Simulation summary

[revTPSS] hexagonal Zr3Al3C5 in No. 194, biaxially strained by +2% in the (0001) plane: density of states N(E) averaged over approximately EF ± 0.4 eV = 0.099 states/eV per atom
[PBE] monoclinic VRuS4 in No. 14, under 5 GPa: density of states N(E) averaged over approximately EF ± 0.4 eV = 0.266 states/eV per atom, spin polarisation of the electronic states near the Fermi level = 8.55 %, maximum atom-resolved spin moment = 2.256 Bohr magnetons
[LDA] rhombohedral Ti4Co7Ge3Si3 in No. 160, biaxially strained by -1% in the (0001) plane (remark: doubtful: the average over energy may be far from the value at the Fermi level itself, and can even change the other way): density of states N(E) averaged over approximately EF ± 0.4 eV = 0.738 states/eV per atom
[WC] tetragonal elemental iron in No. 139, biaxially strained by +2.4% in the (001) plane: density of states N(E) averaged over approximately EF ± 0.4 eV = 1.414 states/eV per atom, largest normal-mode wavenumber at the simulation cell's Brillouin-zone center = 249.7 cm-1, maximum atom-resolved spin moment = 1.428 Bohr magnetons, strain energy Es = 22.94 meV atom⁻¹, average in-plane stress (tensile positive) = 10.76 GPa; vs experimental value: unstrained Fe (γ, Fm-3m): ordered moment = 0.7 μB (for Fe, neutron diffraction)
[r²SCAN] trigonal Nb5WC3B3 in No. 156, under 7.5 GPa: density of states N(E) averaged over approximately EF ± 0.4 eV = 0.407 states/eV per atom
[GFN1-xTB (tight binding)] monoclinic TaW3S8 in No. 8, biaxially strained by -2% in the (100) plane: density of states N(E) averaged over approximately EF ± 0.4 eV = 0.337 states/eV per atom, strain energy Es = 9.662 meV atom⁻¹, average in-plane stress (tensile positive) = -4.904 GPa
[PBEsol] trigonal Zr10AlIn6Sn in No. 162: density of states N(E) averaged over approximately EF ± 0.4 eV = 0.967 states/eV per atom
[PBE] tetragonal MnCoPt6 in No. 99: density of states N(E) averaged over approximately EF ± 0.4 eV = 1.092 states/eV per atom, maximum atom-resolved spin moment = 3.672 Bohr magnetons
[PBEsol] pyrochlore Gd2Mo2O7, ε_[001] = -0.5%, uniaxial: density of states N(E) averaged over approximately EF ± 0.4 eV = 0.473 states/eV per atom, spin polarisation of the electronic states near the Fermi level = 18.79 %, maximum atom-resolved spin moment = 6.796 Bohr magnetons, strain energy Es = 0.238 meV atom⁻¹, applied uniaxial stress (σ > 0 for tension) = -1.081 GPa; vs experimental value: unstrained Gd2Mo2O7 (Fd-3m): ordered moment = 5.7 μB (for Gd, 1.7 K, neutron powder diffraction)
[PBEsol] cubic Lu4PdCd in No. 216: density of states N(E) averaged over approximately EF ± 0.4 eV = 0.881 states/eV per atom
[PBEsol] orthorhombic WRu2IrO8 in No. 44, under 10 GPa: density of states N(E) averaged over approximately EF ± 0.4 eV = 0.389 states/eV per atom
[r²SCAN] trigonal Pt3Ni4Ge3Si in No. 156, biaxially strained by -0.8% in the (0001) plane: density of states N(E) averaged over approximately EF ± 0.4 eV = 0.409 states/eV per atom
[vdW-DF-C09] TaMo2ReS8 in Pmm2, -1% biaxial strain in the (010) plane: density of states N(E) averaged over approximately EF ± 0.4 eV = 0.383 states/eV per atom
[LAK] ZrTi3Si8 in Amm2, -0.8% uniaxial strain along [010]: density of states N(E) averaged over approximately EF ± 0.4 eV = 0.251 states/eV per atom
[PBE] Co4Cu3 in P3m1, +4.5% shear strain between [1-100] and [11-20]: density of states N(E) averaged over approximately EF ± 0.4 eV = 0.771 states/eV per atom, spin polarisation of the electronic states near the Fermi level = -52.69 %, maximum atom-resolved spin moment = 1.592 Bohr magnetons
[PBEsol] rhombohedral IrAl5 in No. 167, biaxially strained by +0.8% in the (0001) plane: density of states N(E) averaged over approximately EF ± 0.4 eV = 0.428 states/eV per atom, strain energy Es = 1.371 meV atom⁻¹, average in-plane stress (tensile positive) = 1.821 GPa
[PBEsol] trigonal PbSiCSn in No. 156, in the unit cell of GeSiCSn: density of states N(E) averaged over approximately EF ± 0.4 eV = 0.393 states/eV per atom
[PBE] orthorhombic ordered MoS1.5Te0.5 in No. 46, in the unit cell of Sn2S3Te: density of states N(E) averaged over approximately EF ± 0.4 eV = 0.748 states/eV per atom, spin polarisation of the electronic states near the Fermi level = 0.61 %, maximum atom-resolved spin moment = 0.433 Bohr magnetons
[PBEsol] monoclinic Si8C7Ge in No. 6, ε_[010] = +1.5%, uniaxial: density of states N(E) averaged over approximately EF ± 0.4 eV = 0.077 states/eV per atom, strain energy Es = 2.672 meV atom⁻¹, applied uniaxial stress (σ > 0 for tension) = 4.965 GPa
[LDA] trigonal WVS4 in No. 164: density of states N(E) averaged over approximately EF ± 0.4 eV = 0.389 states/eV per atom, maximum atom-resolved spin moment = 0.001 Bohr magnetons
[PBE+D3(BJ)] orthorhombic W3ZrS6Se2 in No. 44: density of states N(E) averaged over approximately EF ± 0.4 eV = 0.306 states/eV per atom
[PBEsol] orthorhombic TiVO4 in No. 47, biaxially strained by -0.5% in the (001) plane: density of states N(E) averaged over approximately EF ± 0.4 eV = 0.394 states/eV per atom, spin polarisation of the electronic states near the Fermi level = 86.27 %, maximum atom-resolved spin moment = 0.986 Bohr magnetons
[GFN1-xTB (tight binding)] orthorhombic NbMo3S8 in No. 44, biaxially strained by -1% in the (001) plane: density of states N(E) averaged over approximately EF ± 0.4 eV = 0.327 states/eV per atom
[PBEsol] monoclinic In2Ga3AlP6 in No. 8 (remark: doubtful: the average over energy may be far from the value at the Fermi level itself, and can even change the other way): density of states N(E) averaged over approximately EF ± 0.4 eV = 0.290 states/eV per atom